Simulation summary

PBE+D3(BJ) gives TaMo3S6Se2 in Imm2, #44 (under uniaxial strain of -1% in the [100] direction) a lattice constant a of 3.193 Å, a lattice constant b of 24.29 Å, a lattice constant c of 5.594 Å, a density of 6.270 g/cm³, a mean distance to the nearest neighbour of 2.428 Å and a shortest distance from S to its first shell of neighbours of 2.395 Å. PET-OMAD-S (machine-learned potential) gives hexagonal cadmium selenide (remark: without LO-TO splitting) a top optical phonon of 184 cm-1. PBE+U gives Fe2OSe in R-3m a calculated band gap of 0.0 eV. DFT (LDA) predicts that ScGa2AlO6 in R3, #146 (remark: doubtful: it includes the strain energy of another functional's geometry) has an energy of formation of -2.8 eV/atom. DFT-r2SCAN predicts that B2 AgCd has a density of states within about 0.2 eV of the Fermi level of 0.237 states/eV per atom and a mean Fermi velocity of 15.35 10⁵ m/s. DFT-PBE gives rhombohedral KO3I a static permittivity of 9. When KO3I (P1) is measured, the static permittivity is 16.85 (298 K, at 2 MHz). DFT-PBE predicts that CaCdCo4O8 in F-43m has a mean electron mass of 0.94 m_e. HSE06@PBE predicts that Sn5S8Se2 in P-3m1 (P-3m1 order with 10% unlike pairs) has a calculated smallest direct gap of 1.910 eV. DFT-PBE gives CaMn3Te4 in P-3m1, #164 (remark: not the ground state) a net moment of 1.6 μB/atom. DFT-PBEsol gives Zr2PbSi3 in C2/m, #12 a density of states within about 0.4 eV of the Fermi level of 0.337 states/eV per atom. DFT-PBEsol predicts that cadmium metastannate in C2/m, #12 has a calculated band gap of 0.2 eV. In experiments on CdSnO3 (Pnma), the optical gap is 3.0 eV (at an unstated temperature). PW91 gives zirconium silicate in I41/amd, #141 an energy of formation of -3.2 eV/atom. Measurements on it find a formation enthalpy of -2033.4 kJ/mol (zircon, 298 K). PBE0@PBE predicts that beta-SnS in Cmcm (+1.6% uniaxial strain along [001], other dimensions held) (remark: doubtful) has a calculated smallest direct gap of 2.003 eV. In experiments on unstrained SnS (alpha-SnS, orthorhombic Pnma), the smallest direct gap is 1.3 eV (single crystal, 300 K, spectroscopic ellipsometry). DFT-PBEsol predicts that NbAg in R-3m, #166 has a density of states within about 0.2 eV of the Fermi level of 0.855 states/eV per atom, a mean Fermi velocity of 5.700 10⁵ m/s and an energy relative to the Pmma structure of 22.68 meV/atom. DFT-r2SCAN gives a sheet of TiReS4 a work function of 5.9 eV. DFT-PBEsol gives SiGe5Sb8 in Pm a volume of 32 Å³/atom. DFT-PBEsol gives HfMoN2 in P3m1, #156 (under biaxial strain of -2.4% in the (0001) plane) a lattice constant a of 2.868 Å, a lattice constant c of 17.39 Å, a density of 12.17 g/cm³, a mean distance to the nearest neighbour of 2.186 Å, a shortest distance from Mo to its first shell of neighbours of 2.161 Å and a longest distance from Mo to its first shell of neighbours of 2.172 Å. PET-OMat-S (machine-learned potential) predicts that Co2Ni3CuAl6 in Cm, #8 has a shear modulus (Hill average) of 66.26 GPa, a Young's modulus (Hill average) of 174.0 GPa, a Poisson's ratio (Hill average) of 0.313, a longitudinal speed of sound in a polycrystal of 6.394 km/s, a transverse speed of sound in a polycrystal of 3.337 km/s and an elastic Debye temperature of 484.5 K. PBE+D3(BJ) gives ordered Zn0.5Hg0.5Se in P-6m2, #187 (remark: doubtful) a density of states within about 0.2 eV of the Fermi level of 0.241 states/eV per atom. DFT-PBE gives CdZn7Te8 in R3m an energy of formation of -0.5 eV/atom. MEAM (force field) gives MnFe2Co2 in Imm2, #44 (under uniaxial strain of -1% in the [100] direction) a volume of 12 Å³/atom. DFT-PBE gives ordered Sr0.5Ca0.5TiO3 in P4/mmm, #123 (at 7.5 GPa) a lattice constant a of 3.860 Å, a lattice constant c of 7.716 Å, a density of 4.613 g/cm³, a mean distance to the nearest neighbour of 2.082 Å, a shortest distance from O to its first shell of neighbours of 1.905 Å and a longest distance from O to its first shell of neighbours of 1.953 Å. DFT-HSE06 predicts that Cs2PbCdBr6 in Pmm2, #25 has a calculated band gap of 1.3 eV. DFT-PBEsol gives ordered Sn0.25Ge0.75O2 in C2, #5 an energy of formation of -1.6 eV/atom. PET-OMAD-S (machine-learned potential) predicts that Mg3Cu2P2S in P4/mmm, #123 has a volume of 16 Å³/atom. DFT-PBEsol gives Si5Ge3Sn2 in R3m (at 2 GPa) a volume of 23 Å³/atom. DFT-PBE predicts that LiCdF3 in Pm-3m has a density of 3.400 g/cm³, a mean distance to the nearest neighbour of 2.391 Å, a lattice constant a of 4.416 Å and a mean distance from the Li site to its 12 nearest neighbours of 3.123 Å. DFT-PBEsol gives Pb3ZrTi2O9 in Pmm2 (-3% biaxial strain in the (010) plane) a lattice constant a of 3.845 Å, a lattice constant b of 12.04 Å, a lattice constant c of 4.143 Å, a density of 8.245 g/cm³, a mean distance to the nearest neighbour of 2.022 Å and a shortest distance from Zr to its first shell of neighbours of 1.944 Å. DFT (LDA) gives a sheet of CuAlPBr (biaxial in-plane strain ε = +0.5%) a density of states within about 0.2 eV of the Fermi level of 0.585 states/eV per atom, an energy relative to the unstrained cell of -0.134 meV/atom and a mean in-plane stress, positive in tension of 0.202 N/m. PET-OMat-S (machine-learned potential) gives AgInAsCl in I212121, #24 an energy of formation of -0.4 eV/atom. CHGNet 0.3.0 (machine-learned potential) gives FeSe in P63/mmc (-0.75% uniaxial strain along [1-100]) an energy relative to the unstrained cell of 0.166 meV/atom and a uniaxial stress, positive in tension of -0.515 GPa. DFT-PBE predicts that rhombohedral LaGaO3 in R-3c (started as R3c) has an energy of formation of -2.7 eV/atom.